Task: estimate the LDA result for Pb2CdSeO6 (space group Fm-3m).
Answer: calculated VBM–CBM gap 0.42 eV

Task: estimate the r²SCAN-L result for CoNi4 (space group R-3m) (+1.2% uniaxial deformation along [0001]).
Answer: calculated VBM–CBM gap 0.00 eV

Task: estimate the QSGW result for GaAlPAs (space group Pmm2) (+2.25% biaxial strain in the (100) plane).
Answer: calculated VBM–CBM gap 1.97 eV

Task: estimate the HSE06 result for ordered Mg0.25Zn0.75O (space group Pmc21).
Answer: calculated VBM–CBM gap 3.02 eV
As measured, Mg0.25Zn0.75O (alloy, P63mc) has a band gap of 3.83 eV (film, optical absorption).

Task: estimate the LDA result for ordered PbMg0.5Zn0.5Se2 (space group Pm) (in the unit cell of Pb2CdZnSe4).
Answer: calculated VBM–CBM gap 1.41 eV

Task: estimate the GLLB-SC result for AgAlO2 (space group P63/mmc) (strained +2.25% in shear between [0001] and [11-20]).
Answer: calculated VBM–CBM gap 2.67 eV
When unstrained AgAlO2 (Pna21) is measured, the band gap is 2.95 eV (powder).

Task: estimate the HSE06 result for NiPSiO (space group Pmc21) (in the unit cell of MnPSiO).
Answer: calculated VBM–CBM gap 0.00 eV

Task: estimate the DD-r²SCANH result for AuS2Cl (space group C2221) (+0.5% uniaxial deformation along [100]).
Answer: calculated VBM–CBM gap 1.87 eV

Task: estimate the SOGGA result for ordered Hg0.5Zn0.5Se0.5Te0.5 (space group P3m1).
Answer: calculated VBM–CBM gap 0.00 eV

Q: What does HSE06 give for Ti2NbMoSe8 (space group Cm) (under biaxial strain of +1.5% in the (100) plane, other dimensions fixed)?
A: The calculated VBM–CBM gap is 0.00 eV.

Task: estimate the TASK result for AgAlS2 (space group P3m1) (-1% uniaxial deformation along [11-20]).
Answer: calculated VBM–CBM gap 3.09 eV
In the lab, unstrained AgAlS2 (chalcopyrite, I-42d) shows a band gap of 3.13 eV.

Q: What does HSE06 give for NiCu3Al8 (space group C222) (at 12 GPa)?
A: The calculated VBM–CBM gap is 0.00 eV.

Q: What does r2SCAN give for Hf3Ta2N5 (space group C2/m) (biaxially strained by +3.6% in the (001) plane)?
A: The calculated VBM–CBM gap is 0.00 eV.

Q: What does B3PW91 give for CsBe4As3 (space group P4/mmm) (+1.5% uniaxial deformation along [001])?
A: The calculated VBM–CBM gap is 1.53 eV.

Q: What does HSE06 give for Mg2AuAlTe4 (space group I-42m)?
A: The calculated VBM–CBM gap is 2.05 eV.

Q: What does PBEsol+DMFT give for Ti3Au (space group P4/mmm)?
A: The calculated VBM–CBM gap is 0.00 eV.
In the lab, Ti3Au (A15, Pm-3n) shows a band gap of 0 eV (a metal, no gap).

Q: What does HSE06 give for AgAlSe2 (space group P-4m2)?
A: The calculated VBM–CBM gap is 1.83 eV.
In the lab, AgAlSe2 (I-42d) shows a band gap of 2.5 eV.

Q: What does HSE06 give for Ca2CdO2I2 (space group C2/m)?
A: The calculated VBM–CBM gap is 3.71 eV.

Task: estimate the HSEsol result for chalcopyrite AgAlTe2 (under biaxial strain of +3% in the (100) plane, other dimensions fixed).
Answer: calculated VBM–CBM gap 1.76 eV
As measured, unstrained AgAlTe2 (I-42d) has a band gap of 2.27 eV (300 K, room-temperature measurement quoted from Tell et al.).

Q: What does RS-DDH give for C6H14Cl2N2O2Zn (space group P-1) (at 6 GPa)?
A: The calculated VBM–CBM gap is 6.87 eV.

Task: estimate the sX-LDA result for WGeO4 (space group Pnna) (+2% biaxial strain in the (001) plane).
Answer: calculated VBM–CBM gap 1.66 eV

Q: What does HLE17 give for LaZn3Al (space group I4mm) (-1.6% uniaxial strain along [110])?
A: The calculated VBM–CBM gap is 0.00 eV.

Q: What does QSGW give for rock-salt SrO (space group Fm-3m)?
A: The calculated VBM–CBM gap is 6.56 eV.
In the lab, it shows a band gap of 5.77 eV.

Q: What does evGW0@r²SCAN give for Sn2Pb2SSe3 (space group P3m1)?
A: The calculated VBM–CBM gap is 1.25 eV.

Task: estimate the r2SCAN result for CuPt-ordered GaP0.5As0.5.
Answer: calculated VBM–CBM gap 1.45 eV
In the lab, GaP0.5As0.5 (alloy, F-43m) shows a band gap of 2.0 eV (300 K).

Task: estimate the HSE06 result for TaRu4Al3 (space group P4/mmm).
Answer: calculated VBM–CBM gap 0.00 eV

Task: estimate the r2SCAN result for Sc3RuCoGa4 (space group P-6) (biaxially strained by -1.6% in the (0001) plane).
Answer: calculated VBM–CBM gap 0.00 eV

Task: estimate the HSE06+D3(BJ) result for C7H5Br2NO2 (space group P-1) (-3% uniaxial strain along [001], other dimensions held).
Answer: calculated VBM–CBM gap 3.66 eV

Q: What does HSE06 give for Ga5AlB2N8 (space group P3m1) (at 6 GPa)?
A: The calculated VBM–CBM gap is 4.15 eV.

Task: estimate the HSE06+D3(BJ) result for HfVSe3Te (space group Pm) (ferromagnetically ordered).
Answer: calculated VBM–CBM gap 0.00 eV

Task: estimate the HSE06 result for WRhCoCu (space group F-43m) (in the unit cell of NbRhCoCu).
Answer: calculated VBM–CBM gap 0.00 eV

Task: estimate the r2SCAN result for Cd2GeSiN4 (space group I-42m) (-1.5% biaxial strain in the (001) plane).
Answer: calculated VBM–CBM gap 0.82 eV